crystal  symmetry  system  experimental value  method  remark  result
NZr₂  P3̄m1  -  -  MACE-MPA-0 (machine-learned potential)  -  minimum optical phonon frequency ω_min at the Γ point (imaginary modes negative) 129.2 1/cm
AsGa₄NP₂  R3m  6 GPa  -  PBEsol  without LO-TO splitting  highest phonon wavenumber at q = 0 (without LO–TO splitting) 597 1/cm
AlGa3P3As  Pm  -  -  MN12-SX  -  calculated band gap 1.92 eV
RuAgCu2  Pmm2  -  -  r2SCAN  -  electron-phonon coupling strength λ 0.394; electron mean free path λ (300 K) 8.821 nm
HgMg₃Se₄  R3̄m  -  -  PET-OMAD-S (machine-learned potential)  -  minimum optical phonon frequency ω_min at the Γ point (imaginary modes negative) -25.48 1/cm
AlCdRh₂  Fm3̄m  cell parameters taken from CdRh₂In  -  HSE06  -  near-Fermi-level density of states (DOS, window half-width ≈ 0.2 eV) 0.294 states/eV per atom; average Fermi velocity 7.856 10⁵ m/s
Pd₅Sn₇  I4mm  -  -  r2SCAN+rVV10  -  cell volume per atom 20.8 Å³/atom
Hf3TiRh2  P4mm  -  -  PET-OMAD-S (machine-learned potential)  -  elastic stiffness c44 72.45 GPa; ν_VRH 0.328; longitudinal sound velocity v_l (polycrystalline) 4.187 km/s; polycrystalline transverse sound velocity 2.120 km/s; elastic Debye temperature θ_D 273.2 K
Cs2Au2Zn2Te3Se  Cm  -  -  PBEsol  -  hole conductivity effective mass (directional harmonic mean) 0.560 m₀; Voigt–Reuss–Hill shear modulus 6.33 GPa; Young's modulus (Voigt–Reuss–Hill average) 17.10 GPa; maximum zone-centre phonon frequency ω_max of the modelled cell 216.7 1/cm; mixing energy relative to CsAuZnSe₂ and CsAuZnTe₂ in the Cmme structure 2.977 meV/atom; ν_VRH 0.350
gold(III) fluoride (AuF₃)  R3̄m  -  -  HSE06  -  calculated band gap 0.00 eV
Cu₂GaInTe₄  I4̄  +2.25% biaxial strain in (110), no Poisson relaxation  Cu2GaInTe4 (alloy, I-42d): band gap 1.27 eV (film, optical absorption)  HSE06  -  calculated E_g^dir 0.967 eV; strain energy E_s 10.12 meV/atom; direction-averaged in-plane stress σ_ip (positive for tension) 2.342 GPa
rubidium dibromoiodide (RbIBr₂)  R3̄m  -  -  PBEsol  -  electron effective mass 0.81 m₀
AlCa₃  P6̄m2  -  -  MACE-MPA-0 (machine-learned potential)  -  elastic stiffness c44 8.51 GPa; ν_VRH 0.359
NbNi2  Cmcm  +0.8% biaxial strain in the (001) plane  -  HSE06  -  minimum optical phonon frequency ω_min at the Γ point (imaginary modes negative) 31.35 1/cm
delafossite AgAlO2  R-3m  -  AgAlO2 (P63/mmc): volume 11.09 Å³/atom (diffraction)  PBEsol  -  cell volume per atom 11.0 Å³/atom
Co₃NPt  Pm3̄m  (001) plane strained biaxially by +1%  -  PBEsol  -  near-Fermi-level density of states (DOS, window half-width ≈ 0.2 eV) 1.031 states/eV per atom; DOS spin polarization near E_F -65.79 %; maximum local spin moment 1.514 μ_B; strain energy E_s 3.240 meV/atom; direction-averaged in-plane stress σ_ip (positive for tension) 4.764 GPa
Ge₅S₂Se₃  I4/mmm  -  -  PET-MAD-S 1.6 (machine-learned potential)  -  cell volume per atom 21.5 Å³/atom
YAuAgIn  F-43m  -  -  PET-OMat-S (machine-learned potential)  -  longitudinal sound velocity v_l (polycrystalline) 3.282 km/s; polycrystalline transverse sound velocity 1.409 km/s; elastic Debye temperature θ_D 171.1 K
CuIrW  P4/nmm  -  -  r2SCAN  -  resistivity ρ at 300 K 16.1 μΩ-cm
GeTi  P4/mmm  -  -  optB88-vdW  -  near-Fermi-level density of states (DOS, window half-width ≈ 0.2 eV) 0.600 states/eV per atom
SrCa2Ag2Zn  C2/m  -  -  PET-OMAD-S (machine-learned potential)  -  bulk modulus 36 GPa
CsZnSb  P-6m2  -  -  GW (G₀W₀@HSE06)  -  calculated E_g^dir 1.406 eV
PdTa₂  I4/mcm  cell parameters taken from Ta₂Ni  -  r2SCAN+rVV10  -  calculated band gap 0.00 eV
Ge₂Ru  C2/m  -1% uniaxial strain parallel to [100]  -  r2SCAN+rVV10  -  cell volume per atom 15.3 Å³/atom
TiTaWAg  P4mm  -  -  MACE-MPA-0 (machine-learned potential)  -  elastic stiffness c44 75.70 GPa; ν_VRH 0.318; longitudinal sound velocity v_l (polycrystalline) 4.300 km/s; polycrystalline transverse sound velocity 2.221 km/s; elastic Debye temperature θ_D 286.7 K
P₃Sc₄Se  Pm3̄m  -  -  PBEsol  -  bulk modulus 103 GPa
Ca₂NiPdZn  Imm2  -  -  HSE06  -  near-Fermi-level density of states (DOS, window half-width ≈ 0.2 eV) 0.342 states/eV per atom
CdMg₄Rh  P4/mmm  -  -  r2SCAN  -  near-Fermi-level density of states (DOS, window half-width ≈ 0.2 eV) 0.294 states/eV per atom
SSe₂TeZn₄  Pmm2  +2.4% [100]/[010] shear strain  -  HSE06  without LO-TO splitting  highest phonon wavenumber at q = 0 (without LO–TO splitting) 288 1/cm
Al₂AsIn₄Sb₅  P3m1  (0001) plane strained biaxially by +2%  -  PBEsol  without LO-TO splitting  highest phonon wavenumber at q = 0 (without LO–TO splitting) 306 1/cm
YInN2  Pmn21  -  -  PBEsol  -  formation enthalpy -0.79 eV/atom
Al₂CS  I4̄2d  -  -  LDA  doubtful  hole conductivity effective mass (directional harmonic mean) 0.492 m₀